DFT results

HAlO2 (Pmn21), neutral O vacancy (site 2 of 2), 32-atom cell, from the pure elements; DFT-PBEsol; formation energy E_f 4.90 eV
Cu5Al (C2/m), (100) surface, 12.7 Å film; DFT-PBE (remark: doubtful); D(E) averaged from about 0.2 eV below to about 0.2 eV above EF 0.292 states/eV per atom
Si3CGe2 (P3m1), point defect P_Ge (site 1 of 2), 1 in 8; DFT-PBEsol; a-axis length 3.638 Å; lattice constant c 8.960 Å; average distance from the dopant site to its 4 nearest neighbors 2.280 Å; relative variation of the volume per atom -0.973 %
Bi2Sb2As2Se2Te7, two-dimensional structure; DFT-PBE; mixing energy relative to isostructural Bi2Sb4Se2Te7 and Bi2As4Se2Te7 sheets 0.426 meV atom⁻¹
PdNiSi2 (Pmc21), (010) facet, 17.5 Å film; DFT-PBEsol; work function 4.37 eV
Hf2TiVO8 (Pm), F substituting for O (site 3 of 8), 1 in 16; DFT-HSE06 (remark: doubtful); computed width of the largest electronic gap close to EF 1.550 eV
Hf4NbC3N2 (Imm2); PET-MAD-S 1.6 (machine-learned potential); formation enthalpy -1.40 eV per atom
Ge7C (Cm), point defect Al_Ge (site 6 of 7), 7.14% Al; DFT-PBEsol; a-axis length 12.76 Å; unit-cell edge length b 3.715 Å; lattice constant c 6.790 Å; average distance from the dopant site to its 4 nearest neighbors 2.490 Å; relative variation of the volume per atom 0.013 %
ordered Hg0.25Zn0.75S (Cm), (010) facet, 5.9 Å film; PBEsol+D3(BJ); ionization potential 5.94 eV
CuAg4Al (Pm); DFT-PBE; average volume per atom 16.4 Å³/atom
L12 TiCo3, (111) facet, 6.1 Å film; MEAM (force field); surface energy γ 2.38 J/m²
Pd (Fm-3m), (111) surface, 15.9 Å film; PET-OMat-S (machine-learned potential); surface energy γ 1.26 J/m²; vs expt.: Pd (fcc, Fm-3m): mean surface energy 2.1 J/m²
WMoS4 (P-6m2), neutral Cu interstitial, 24-atom cell; GFN1-xTB (tight binding) (remark: doubtful: it relaxed to a cell whose proportions differ from the given one's by over 8%); computed ε(lowest unoccupied) − ε(highest occupied) 0.000 eV
BiInSb2Te6 (Cm); PBE+D3(BJ) (remark: doubtful); D(E) averaged from about 0.2 eV below to about 0.2 eV above EF 0.077 states/eV per atom
CsLaCdN2 (Cmc21), (100) facet, 3.7 Å film; PET-MAD-S 1.6 (machine-learned potential); surface energy γ 0.50 J/m²
ZrN (P63/mmc); DFT-PBEsol; average volume per atom 11.8 Å³/atom; vs expt.: ZrN (Fm-3m): volume 11.99 Å³/atom (diffraction)